First-principles data

crystal	space group	system	experiment	method	remark	result
Co3 Ni2 Ru1 Sc6	I4mm	-	-	PBEsol	-	volume per atom 15.0 Å³ per atom
Cd4 S1 Se1 Te2	P3m1	-	-	PBEsol	doubtful: the gap is so narrow that the bands may be crossed or inverted	theoretical minimum direct band gap 0.089 eV
Ge1 Pt1 Zr1	F-43m	-1.5% biaxial strain parallel to (001)	-	r2SCAN	-	energy relative to the unstrained structure 6.005 meV atom⁻¹; mean biaxial stress (tension positive) -3.248 GPa
Se1 Ti2	P63/mmc	fixed Ti2S cell	-	TM	-	DOS near E_F (about ±0.2 eV) 0.518 states/eV per atom
Al2 In1 N4 Sc1	P2/m	-	-	SCAN	-	theoretical minimum direct band gap 2.338 eV
Rh1 Ta3	Fm-3m	-	-	vdW-DF-cx	without LO-TO splitting	ω_max(Γ) 190 cm⁻¹
Ti3WRu4	Pmmm	-	-	PBEsol	-	lowest q = 0 optical phonon frequency ν_opt (minus sign if imaginary) -69.16 cm⁻¹
Mg3 N4 Sn1 Sr1	Cm	+2.25% biaxial strain parallel to (001)	-	DD-r2SCANH	-	theoretical bandgap 2.62 eV
Hf3Co6AlIn2	Immm	-	-	MACE-MPA-0 (machine-learned potential)	-	formation energy from the elements -0.38 eV per atom
δ′-Ti2N	I41/amd	+2% biaxial strain in the (001) plane	-	PBEsol	without LO-TO splitting	ω_max(Γ) 660 cm⁻¹
Fe1 Rh1 Zr2	Cmmm	-	-	PBEsol+DMFT	-	maximum dynamically screened moment of a d shell in the paramagnetic state 0.702 μ_B; max. d-shell μ_inst 1.823 μ_B; m*/m_band 1.722
Ca2ZnWO6	I4/m	-	-	HSE06	doubtful	average electron effective mass 2.06 mₑ
S1 Se5 Zr3	P3m1	-1% biaxial strain parallel to (0001)	-	PET-OMat-S+D3(BJ) (machine-learned potential)	-	lowest q = 0 optical phonon frequency ν_opt (minus sign if imaginary) 27.13 cm⁻¹
LiCd2AlO4	I-42m	on the lattice of LiZn2AlO4	-	r2SCAN	without LO-TO splitting	ω_max(Γ) 832 cm⁻¹
gallium orthoarsenate	I-4	-	-	SevenNet-0 (machine-learned potential)	without LO-TO splitting	ω_max(Γ) 859 cm⁻¹
BN	F-43m	-	volume = 5.91 Å³/atom (diffraction)	PET-OMat-S+D3(BJ) (machine-learned potential)	-	volume per atom 5.9 Å³ per atom